First-principles data

When bcc Ni is calculated with PBE, the net magnetization is 0.51 μB per atom. When Ni (bcc, Im-3m) is measured, the saturation moment per atom is 0.52 μB (film under 3.5 nm thick on GaAs(001)).
When Nb2CoAl [F-43m] is calculated with LDA, the net magnetization is 0.00 μB per atom.
We ran PBE+U on Mn2 O9 Sr3 Zr1 [No. 194] and found that its net magnetization is 0.00 μB per atom.
When O7 P2 V1 [No. 14] is calculated with RPBE, the net magnetization is 0.10 μB per atom.
When Al4 Co1 Ni1 Pt2 [No. 107] (+2% (001) biaxial strain) is calculated with PBEsol, the net magnetization is 0.10 μB per atom.
When Br2 Mn1 O2 Ti1 [No. 25] (+2% (001) biaxial strain, out-of-plane dimension fixed) is calculated with rev-vdW-DF2, the net magnetization is 0.83 μB per atom.
When Co4Rh3Al7 [P3m1] is calculated with PBE, the net magnetization is 0.31 μB per atom.
When Co1 Ge1 Mn1 [No. 62] is calculated with PBE, the net magnetization is 1.25 μB per atom. As measured, Co1 Ge1 Mn1 (Pnma) has a net moment of 1.29 μB/atom.